Calculated properties

Ce3Ni4Si4 (Immm) was studied in DFT-r2SCAN, where its average volume per atom equals 17.3 Å3/atom.

Within DFT-r2SCAN, CrFeB2 (Amm2, no. 38) is found to have an average volume per atom of 8.2 Å3/atom.

ThPd2Si2 (I4/mmm, no. 139) was studied in DFT-r2SCAN, where its average volume per atom equals 17.9 Å3/atom.

As measured, IrGa2 (Cmcm) has a volume of 15.32 Å³/atom (diffraction). IrGa2 (Fm-3m) was studied in DFT-r2SCAN, where its average volume per atom equals 16.9 Å3/atom.

Pt3Ga2Al4 (P4/mbm, no. 127) was studied in DFT-r2SCAN, where its average volume per atom equals 16.9 Å3/atom.

LuZrSb (I4/mmm) was studied in DFT-r2SCAN, where its average volume per atom equals 24.4 Å3/atom.

Within DFT-r2SCAN, V8Al4C3N (P-3m1) is found to have an average volume per atom of 11.7 Å3/atom.

Experimentally, K2VO2(PO4) (P21/c) has a volume of 16.20 Å³/atom (296 K, diffraction). K2VO2(PO4) (P21/m) was studied in DFT-r2SCAN, where its average volume per atom equals 14.9 Å3/atom.

Experimentally, PdGa (P213) has a volume of 14.68 Å³/atom (295 K, diffraction). PdGa (Pnma, no. 62) was studied in DFT-r2SCAN, where its average volume per atom equals 15.8 Å3/atom.

Within DFT-r2SCAN, BaTa2O3(AsO4)2 (R32, no. 155) is found to have an average volume per atom of 13.9 Å3/atom.

La4Pb (I4/m, no. 87) was studied in r2SCAN+rVV10, where its average volume per atom equals 32.9 Å3/atom.

In experiments on CuAlO2 (P63/mmc), the volume is 9.99 Å³/atom (diffraction). Within DFT-HSE06, 2H-CuAlO2 (P63/mmc, no. 194) is found to have an average volume per atom of 10.0 Å3/atom.

In experiments on Hg3Se2Cl2 (I213), the volume is 26.56 Å³/atom (diffraction). Hg3Se2Cl2 (I213) was studied in DFT-r2SCAN, where its average volume per atom equals 27.7 Å3/atom.

LaPa4 (P4/nmm, no. 129) was studied in DFT-r2SCAN, where its average volume per atom equals 26.7 Å3/atom.

Within DFT-r2SCAN, NaBi3O4Br2 (Amm2, no. 38) is found to have an average volume per atom of 19.7 Å3/atom.

SrLaNi2N2 (P-4m2, no. 115) was studied in DFT-r2SCAN, where its average volume per atom equals 16.6 Å3/atom.